DFT results

orthorhombic NbNa3O4 [Pmn21] / r2SCAN+U / volume per atom: 15.7 Å³/atom; vs experiment: NbNa3O4 (C2/m): volume 12.16 Å³/atom (20 K, diffraction)
monoclinic Au4CaGe2 [C2/m] / DFT-r2SCAN / spin polarization of the current (negative for minority spin): 0.00 % / ωp,min over all directions: 3.06 eV / largest principal plasma frequency: 4.98 eV / electron mean free path–resistivity product λρ_0: 26.1 10⁻¹⁶ Ω m² / minimum ρλ over the transport axes: 19.5 10⁻¹⁶ Ω m² / ρ0λ along the worst transport axis: 42.1 10⁻¹⁶ Ω m²
orthorhombic PbBaO3 [Imma] / HSEsol / formation energy from the elements: -1.78 eV/atom
orthorhombic AlNa3As2 (141) surface [Ibam] / r2SCAN+rVV10 / surface formation energy: 0.56 J/m^2
Fe4Zn5 [I4/mmm], transition: Curie / r2SCAN linear response, Monte Carlo / Curie temperature from linear response: 1013 K
cubic Na2KSb [Fm-3m] / r2SCAN+rVV10 / total magnetic moment per atom: 0.00 μ_B/atom
orthorhombic Al5RuMn4 (103) surface [Pmmm] / DFT-r2SCAN / surface formation energy: 2.00 J/m^2
tetragonal Cu2SrO2 [I41/amd] / DFT-r2SCAN / lattice contribution to the thermal conductivity along a at 300 K (Boltzmann transport, r2SCAN functional): 2.43 W m-1 K-1 / b-axis κl at T = 300 K obtained by solving the BTE with the r²SCAN functional: 2.43 W m-1 K-1 / c-axis lattice thermal conductivity at 300 K from the Boltzmann transport equation with r2SCAN: 2.65 W m-1 K-1 / mean free path above which phonons carry half of the heat at 300 K (Boltzmann transport, r²SCAN): 8.9 nm / Tr(κL)/3 of the isotopically pure material at 300 K (BTE, r2SCAN functional): 2.51 W m-1 K-1 / four-phonon (4ph) share of scattering among the phonons responsible for heat transport at 300 K from the Peierls–Boltzmann equation in r2SCAN: 20.6 %